Q: What does DFT-PBEsol give for a (100)-oriented ordered Ga0.25Al0.75N surface (Pmn21) (7.8 Å thin film)?
A: The IP is 5.8 eV.

Task: estimate the HSE06@PBE result for a 2D form of Pb2SnO3 (P21/m) (1 monolayer).
Answer: IP 5.1 eV

Task: estimate the PBE+D3 result for a (10-10)-oriented alpha-Li3N surface (12.5 Å thin film).
Answer: IP 2.8 eV

Task: estimate the DFT-HSE06 result for a sheet of BN (P-6m2) (4 layers) (remark: doubtful).
Answer: IP 6.7 eV

Q: What does DFT-PBEsol give for a (11-20)-oriented Mg3SSe2 surface (P3m1) (8.3 Å thin film)?
A: The IP is 6.3 eV.

Task: estimate the DFT (LDA) result for a 2D form of ordered GaSe0.5S0.5 (R3m) (3L) (remark: doubtful).
Answer: IP 5.4 eV

Q: What does PBEsol+D3(BJ) give for a (11-20)-oriented HgInAlO4 surface (R3m) (6.7 Å thin film)?
A: The IP is 6.0 eV.

Q: What does DFT-PBEsol give for a (11-20)-oriented ordered InP0.5Sb0.5 surface (R3m) (8.8 Å thin film)?
A: The IP is 4.9 eV.

Task: estimate the RPBE result for a (110)-oriented rutile TiO2 surface (12.9 Å thin film).
Answer: IP 7.2 eV
In the lab, it shows an ionisation energy of 7.67 eV (single crystal, (110) face, UPS work function plus XPS valence-band edge).

Task: estimate the DFT-r2SCAN result for the (010) surface of Cu2SnS3 (Cc) (5.8 Å film).
Answer: IP 5.1 eV
Experiment gives Cu2SnS3 (Cc) an ionisation energy of 5.18 eV (powder, photoemission yield spectroscopy).

Task: estimate the HSE03 result for a (10-11)-oriented ilmenite NaNbO3 surface (17.9 Å thin film).
Answer: IP 7.5 eV

Task: estimate the DFT-PBE result for the (11-20) surface of GaAlB2N4 (P3m1) (5.8 Å film).
Answer: IP 5.1 eV

Task: estimate the HSE06@PBE result for a (10-10)-oriented AgCl surface (P63mc) (7.3 Å thin film).
Answer: IP 7.2 eV
Measurements on AgCl (Fm-3m) find an ionisation energy of 6 eV (photoemission threshold).

Q: What does DFT (LDA) give for the (111) surface of C (Fd-3m) (18.5 Å film, hydrogen-capped)?
A: The IP is 3.7 eV.

Task: estimate the DFT-r2SCAN result for a 2D form of Ti2SnS3Se3 (remark: doubtful).
Answer: IP 5.9 eV

Q: What does DFT-PBE give for a (100)-oriented Ag2PAs2Br surface (Pmn21) (7.4 Å thin film) (remark: doubtful: the cells may differ in a second way, such as a distortion that only some of them made, so their differences needn't come from the stated change)?
A: The IP is 5.3 eV.

Task: estimate the r2SCAN+rVV10 result for the (11-20) surface of AlBN2 (P3m1) (10.0 Å film).
Answer: IP 5.3 eV

Task: estimate the DFT-PBEsol result for the (001) surface of MgZn2O3 (Immm) (13.5 Å film).
Answer: IP 5.8 eV

Q: What does PBE+D3(BJ) give for a (11-20)-oriented wurtzite ZnTe surface (P63mc) (6.4 Å thin film)?
A: The IP is 5.2 eV.
Experiment gives ZnTe (F-43m) an ionisation energy of 5.79 eV.

Q: What does DFT-PBEsol give for the (010) surface of Ge4SSeTe2 (Cm) (4.0 Å film)?
A: The IP is 4.6 eV.

Task: estimate the DFT (LDA) result for a 2D form of SnPbO2 (P4/nmm) (4L).
Answer: IP 5.0 eV

Task: estimate the DFT-r2SCAN result for a (110)-oriented chalcopyrite AgGaSe2 surface (4.2 Å thin film).
Answer: IP 6.3 eV

Task: estimate the DFT-PBEsol result for the (100) surface of Ga4AlP5 (Imm2) (7.8 Å film).
Answer: IP 5.5 eV

Task: estimate the HSEsol result for the (11-20) surface of Sn2SSe (R-3m) (8.4 Å film).
Answer: IP 5.1 eV